| compound | symmetry | theory | volume [Å³/atom] | measured |
|---|---|---|---|---|
| B2O3 | P61 | r2SCAN0 | 7.0 | B2O3 (P3121): volume = 9.05 Å³/atom (diffraction) |
| PtIr2Mn5N | P4/mmm | r²SCAN | 13.0 | - |
| PbAgSm | P6_3mc | GGA-PBE | 26.1 | - |
| RuB | I4_1md | r²SCAN | 10.1 | - |